{"formula": "PN₂Br₅", "sg": "#1", "xc": "BEEF-vdW", "remark": "doubtful", "average electron effective mass [m0]": 1.81}
{"formula": "InGa₅Sb₆", "sg": "#156", "xc": "HSE", "average volume per atom [A^3/atom]": 29.9}
{"formula": "CaTaNO2", "sg": "P4mm", "xc": "r²SCAN", "average volume per atom [A^3/atom]": 13.4}
{"formula": "Y₃GeTe₂", "sg": "#12", "xc": "mBEEF", "average volume per atom [A^3/atom]": 28.3}
{"formula": "Co₃Al₂Ge₂", "sg": "#71", "case": "in the Co₃Ga₂Ge₂ lattice", "xc": "r²SCAN", "remark": "without LO-TO splitting", "highest Γ-point phonon frequency [cm-1]": 376}
{"formula": "ordered ZnS₀.₂₅Se₀.₇₅", "sg": "#156", "case": "1.5 GPa", "xc": "HSE", "computed energy gap [eV]": 2.54}
{"formula": "W₄C₃", "sg": "#139", "xc": "r²SCAN", "average DOS within approximately ±0.2 eV of the Fermi level [states/eV per atom]": 0.369}
{"formula": "VTa", "sg": "#129", "xc": "WC", "average DOS within approximately ±0.2 eV of the Fermi level [states/eV per atom]": 1.557, "Fermi velocity averaged over the Fermi surface [10⁵ m/s]": 3.841}
{"formula": "TiPtRhZn", "sg": "I-4m2", "xc": "r²SCAN", "heat of formation [eV atom⁻¹]": -0.89}
{"formula": "AlAsO₄", "sg": "#216", "xc": "PET-OMAD-S (machine-learned potential)", "remark": "without LO-TO splitting", "highest Γ-point phonon frequency [cm-1]": 1082}
{"formula": "LiHfIrPb", "sg": "#216", "xc": "GGA-PBEsol", "min. optical phonon freq. at Γ (imag. as negative) [cm-1]": 133.4, "Δn (ne − no)": 0.000}
{"formula": "NaInSe2", "sg": "P-3m1", "case": "-3% biaxial strain in the (0001) plane, other dimensions held", "xc": "GGA-PBEsol", "min. optical phonon freq. at Γ (imag. as negative) [cm-1]": 113.7}
{"formula": "InS", "sg": "C2/m", "xc": "rVV10", "average volume per atom [A^3/atom]": 26.9, "observed": "InS (Pnnm): volume = 23.29 Å³/atom (diffraction)"}
{"formula": "YScBi₂O₈", "sg": "#3", "xc": "r²SCAN", "average distance from Y to its 8 nearest neighbors [Å]": 2.462, "average distance from Sc to its 8 nearest neighbors [Å]": 2.414}
{"formula": "CaLaAgTe₃", "sg": "#11", "xc": "GGA-PBEsol", "shear sound speed (polycrystalline) [km s⁻¹]": 1.879, "θD from elastic constants [K]": 200.0}
{"formula": "ReB2", "sg": "P63/mmc", "xc": "LDA", "computed energy gap [eV]": 0.00}
{"formula": "WCo₂Ni", "sg": "#123", "xc": "LDA", "remark": "doubtful: it includes the strain energy of another functional's geometry", "heat of formation [eV atom⁻¹]": -0.09}
{"formula": "NaGeO₆I", "sg": "#149", "case": "under biaxial strain of -3% in the (0001) plane, other dimensions fixed", "xc": "HSE", "computed energy gap [eV]": 5.28}
{"formula": "Ni₂PdInSn₂", "sg": "#74", "xc": "GGA-PBEsol", "average DOS within approximately ±0.4 eV of the Fermi level [states/eV per atom]": 0.412, "modulus of rigidity (Hill average) [GPa]": 50.64, "modulus of elasticity (Hill average) [GPa]": 133.7, "maximum zone-centre phonon frequency ω_max of the modelled cell [cm-1]": 248.5, "mixing enthalpy with respect to P6/mmm Ni₃InSn₂ and P6/mmm Pd₃InSn₂ [meV/atom]": 22.11, "Poisson's ratio (Voigt–Reuss–Hill average)": 0.320}
{"formula": "ordered Ta₀.₇₅Nb₀.₂₅W", "sg": "#25", "xc": "WC", "computed energy gap [eV]": 0.00}
{"formula": "In₃AlAs₃Sb", "sg": "#25", "xc": "HSE", "remark": "without LO-TO splitting", "highest Γ-point phonon frequency [cm-1]": 339}
{"formula": "Na₂YBiSe₄", "sg": "#10", "xc": "r²SCAN", "directionally averaged hole effective mass (harmonic mean) [m0]": 0.473}
{"formula": "Al₄Te₂SeS", "sg": "#160", "xc": "rVV10", "directionally averaged hole effective mass (harmonic mean) [m0]": 0.351, "modulus of rigidity (Hill average) [GPa]": 16.78, "modulus of elasticity (Hill average) [GPa]": 42.33, "elastic stiffness c11 [GPa]": 79.90, "elastic stiffness c12 [GPa]": 22.38}
{"formula": "Mg2AgGaTe4", "sg": "I-42m", "xc": "GGA-PBEsol", "average electron effective mass [m0]": 0.12}